Crystal  Symmetry  System  Method  Remark  Result  observed
B4AsSb3  Cm  at 0.5 GPa  WC  -  calculated band gap 0.7 eV  -
RuFe3C4  R3  -  PET-OMat-S (machine-learned potential)  -  shear modulus (Hill average) 116.0 GPa; Young's modulus (Hill average) 291.6 GPa; elastic constant C11 388.4 GPa; elastic constant C12 117.1 GPa; elastic constant C13 77.88 GPa; elastic constant C33 481.7 GPa  -
InBNSb  R3m  -  PBEsol  -  formation energy 0.1 eV/atom  -
fcc W  -  -  PBEsol  -  density of states within about 0.2 eV of the Fermi level 1.290 states/eV per atom; mean Fermi velocity 4.741 10⁵ m/s  -
GeTi3O8  Pmmm  on the lattice of HfTi3O8  r2SCAN  -  mean distance to the nearest neighbour 1.978 Å; mean distance from the Ge site to its 6 nearest neighbours 1.971 Å  -
TiMoSe2Te2  -  2D sheet  MACE-MPA-0 (machine-learned potential)  doubtful: it relaxed to a cell whose proportions differ from the given one's by over 8%  formation energy -0.7 eV/atom  -
In4GaPSb4  Cm  -1% biaxial strain in the (010) plane  PBE  -  volume 32 Å³/atom  -
tetragonal perovskite BaTiO3  -  -  SevenNet-l3i5+D3(BJ) (machine-learned potential)  -  volume 13 Å³/atom  volume = 12.86 Å³/atom (diffraction)
ordered In0.5Ga0.5P  Cm  at 1 GPa  PBE+D3  -  electron effective mass 0.09 m_e  In0.5Ga0.5P (alloy, F-43m): electron mass = 0.092 m_e (film, optically detected cyclotron resonance)
La2ScAlO6  P4/mmm  at 10 GPa  PBEsol  -  electron effective mass 0.53 m_e  -
NiPdMn2Co4O8  C2/m  -  MACE-MPA-0 (machine-learned potential)  -  lowest optical phonon at the zone centre (negative if imaginary) -51.51 cm⁻¹  -
MgZnO2  P3m1  P3m1 order with 17% unlike pairs  HSE06@PBE  -  calculated band gap 3.1 eV  Mg0.5Zn0.5O (alloy): band gap = 4.5 eV (film)